YAu2 (I4/mmm): calculated and measured properties

Lattice constant c. Calculations give 9.021 Å with HSE, 9.012 Å with r²SCAN, 8.993 Å with r2SCAN+D4, 9.248 Å with LAK, 8.854 Å with DFT-LDA, 9.181 Å with BLYP, 9.071 Å with GGA-PBE, 9.332 Å with vdW-DF2, 8.95 Å with SCAN, 9.178 Å with BEEF-vdW, 9.036 Å with PBE0, 8.937 Å with GGA-PBEsol, 9.005 Å with r2SCANh and 8.962 Å with vdW-DF-cx. In the lab it is 8.959 Å (MoSi2 type).

Formation energy. Calculations give -0.855 eV/atom with BEEF-vdW, -0.892 eV/atom with rVV10, -0.88 eV/atom with GGA-PBE, -0.919 eV/atom with r²SCAN, -0.911 eV/atom with PET-MAD (a learned potential that was trained on r2SCAN), at its own relaxed structure and not DFT's, -0.915 eV/atom with r2SCAN+D4, -0.884 eV/atom with HSE, -0.855 eV/atom with revPBE+D3, -0.89 eV/atom with the RPA on formation and cohesion (on r2SCAN's orbitals), -0.907 eV/atom with DFT-LDA, -0.899 eV/atom with vdW-DF-cx, -0.922 eV/atom with r2SCANh, -0.876 eV/atom with GGA-PBEsol and -0.884 eV/atom with PBE0. Experiment gives -253.8 kJ/mol, or -0.8768 eV/atom (formation enthalpy, high-temperature direct synthesis calorimetry).

Lattice constant a. Calculations give 3.647 Å with DFT-LDA, 3.727 Å with r²SCAN, 3.885 Å with vdW-DF2, 3.725 Å with HSE, 3.681 Å with GGA-PBEsol, 3.711 Å with r2SCAN+D4, 3.714 Å with r2SCAN0, 3.702 Å with r2SCAN+rVV10, 3.849 Å with BLYP, 3.75 Å with GGA-PBE, 3.722 Å with PBE0, 3.711 Å with optB86b-vdW, 3.69 Å with MS2 and 3.647 Å with HSE06+D3. In the lab it is 3.691 Å (MoSi2 type).